First-principles data

Compound	Space group	System	experiment	Method	Remark	Result
NbAsP	-	film, in (100) orientation,, thickness t ≈ 8 Å (ordered-cell indices)	-	optB86b-vdW	-	density of states within about 0.2 eV of the Fermi energy 0.430 states/eV per atom
RuIrSi2 (110)	P4/mmm, No. 123	19.0 Å slab	-	DFT (PBEsol)	-	calculated electronic band gap 0.00 eV
monoclinic ZrO2 (010)	-	7.9 Å slab	-	HSE06@PBE	-	ionization potential (IP) 4.93 eV
zinc-blende CuI (110)	-	4.2 Å slab	CuI (F-43m): electron affinity = 3 eV	DFT (PBEsol)	-	EA 2.65 eV
HfBr4	P2/c, No. 13	-	-	r²SCAN+D3(BJ)	-	average volume per atom 32.1 Å^3/atom
ordered W0.5Mo0.5SSe	P-6m2, No. 187	-	-	r²SCAN+D3(BJ)	-	lattice parameter a 3.234 Å; unit-cell edge length c 12.68 Å
2H-GaP	-	cadmium-for-gallium substitution, -0.75% (0001) epitaxial strain, dopant fraction 1/18	-	r²SCAN+D4	doubtful: it includes the strain energy of another functional's geometry	energy of substitution 1.73 eV
C49 ZrSi2	-	neutral boron at an interstitial site, 30-atom simulation cell	-	DFT-LDA	-	density of states within about 0.4 eV of the Fermi energy 0.374 states/eV per atom
pseudocubic CdIn2Se4	-	phosphorus-for-selenium substitution, 1-in-16 replacement	-	DFT (r2SCAN)	-	total magnetization of the cell 0.998 μB; largest on-site spin moment 0.365 μB
PtAuZn2Ge2	R3m	Ga substituting for Ge (next to 1 Au, 3 Pt and 6 Zn), 1 in 8	-	DFT (PBEsol)	-	energy of substitution -0.24 eV
Nb3CN2	P-6m2, No. 187	neutral carbon monovacancy, 24-atom simulation cell	-	AM05	-	density of states within about 0.4 eV of the Fermi energy 0.336 states/eV per atom
Ga3NAs2	P3m1	(11-20) surface, 5.6 Å film	-	PBEsol+D3(BJ)	doubtful: it includes the strain energy of another functional's geometry	surface energy 0.80 J/m²
Hg2Zn4Se5Te	P3m1, No. 156	thallium-for-mercury substitution (next to 4 Se), 25% Tl substitution	-	hybrid DFT (HSE06)	-	calculated E_LUMO − E_HOMO 0.000 eV; total magnetization of the cell 0.998 μB; largest on-site spin moment 0.208 μB
Zn12SeSTe10	P1, No. 1	-	-	DFT (r2SCAN)	-	hole effective mass (harmonic mean over directions) 0.285 m₀; mixing enthalpy with respect to C2 Zn6SeTe5 and C2 Zn6STe5 0.205 meV atom⁻¹
FeB	Cmcm	-	FeB (Pnma): ordered moment = 1.1 μB (for Fe, 4 K, magnetisation)	DFT (r2SCAN)	-	density of states within about 0.2 eV of the Fermi energy 0.497 states/eV per atom; mean Fermi velocity ⟨vF⟩ 3.811 10⁵ m/s; DOS spin polarization near EF -48.43 %; largest on-site spin moment 1.978 μB
ordered NaTa0.5Nb0.5O3	R3m, No. 160	-	-	DFT (PBE)	doubtful	hole effective mass (harmonic mean over directions) 1.647 m₀
In2Ga2SbAs3	Pm	-	-	PET-MAD-S 1.6 (machine-learned potential)	-	average volume per atom 27.2 Å^3/atom
CoPtCu	P3m1, No. 156	-	-	DFT (r2SCAN)	-	density of states within about 0.2 eV of the Fermi energy 0.818 states/eV per atom; mean Fermi velocity ⟨vF⟩ 4.053 10⁵ m/s; DOS spin polarization near EF -62.79 %; largest on-site spin moment 2.042 μB
AlInB4N3P3	Cm	-	-	DFT (PBEsol)	-	D_calc 4.002 g/cm^3; average nearest-neighbor distance 1.776 Å; lattice parameter a 11.63 Å; cell parameter along the b axis 3.040 Å; unit-cell edge length c 7.790 Å; ∠(a, c) of the conventional cell 105.4 deg
KTlO	C2/m, No. 12	-	-	r²SCAN0	-	calculated electronic band gap 2.82 eV
YPt2Si2	P4/nmm	-	-	rev-vdW-DF2	-	density of states within about 0.2 eV of the Fermi energy 0.495 states/eV per atom
BiSbSeTe2	R3m, No. 160	two-dimensional structure, 3-layer	-	PBE+D3(BJ)	-	average nearest-neighbor distance 2.977 Å; out-of-plane distance between the outermost atoms 26.95 Å; average spacing between adjacent layers 9.819 Å
ordered SrCaSi0.5Ge0.5	Pmn2_1, No. 31	-	-	HSE06@PBE	-	calculated electronic band gap 0.85 eV
CrNb2CN2	Immm, No. 71	-	-	SevenNet-l3i5 (machine-learned potential)	-	average volume per atom 10.4 Å^3/atom